Simulation summary

| formula | symmetry | case | experimental value | method | theoretical energy band gap [eV] |
|---|---|---|---|---|---|
| TiPd2Sn | I4/mmm | - | - | HSE06 | 0.00 |
| orthorhombic Ba4 Cu1 Pt2 Sb4 Zn1 | Imm2, No. 44 | [001] axis strained uniaxially by -2% | - | r2SCAN+D3(BJ)-ATM | 0.00 |
| cubic Co1 Ni4 Zr1 | F-43m, No. 216 | at 2.5 GPa | - | HSE12s | 0.00 |
| cubic Al1 Pt1 W6 | Pm-3, No. 200 | - | - | HSE12s | 0.00 |
| trigonal Ca2 Mg1 O3 | P-3m1, No. 164 | - | - | PBE0 | 6.47 |
| tetragonal Ba2 F1 O3 Y1 | P4/nmm, No. 129 | - | - | DSH | 6.56 |
| tetragonal Ag1 Mg4 Rh1 | P4/mmm, No. 123 | at 3 GPa | - | PBEsol | 0.00 |
| YNbO4 | Cmmm | - | YNbO4 (C2/c): band gap 4.4 eV (transmittance) | Hartree-Fock | 12.32 |
| orthorhombic As3 B1 Ga2 | Imm2, No. 44 | - | - | LDA | 0.51 |
| tetragonal Fe1 Pd1 Pt2 | P4/mmm, No. 123 | [110] axis strained uniaxially by +1.5% | - | HSE06 | 0.00 |
| tetragonal ordered Mg0.25Zn0.75O | I-42m, No. 121 | [100] axis strained uniaxially by -0.5% | Mg0.25Zn0.75O (alloy, wurtzite, P63mc): band gap 3.8 eV (film, 300 K, optical absorption) | GW (G0W0@HSE06) | 3.80 |
| monoclinic As4 Ge2 K1 Rb3 | Cm, No. 8 | - | - | rSCAN | 1.13 |
| hexagonal B1 C1 Rb1 | P63/mmc, No. 194 | - | - | r2SCAN+D3(BJ) | 0.16 |
| orthorhombic ordered AlP0.5Sb0.5 | Pmc21, No. 26 | biaxial ε_∥ = +0.5%, (001) plane | - | LDA | 0.78 |
| Ga5N4As | Imm2 | - | - | HSE06 | 0.00 |
| rhombohedral Bi1 In1 Te2 | R3m, No. 160 | - | - | RS-DDH | 0.55 |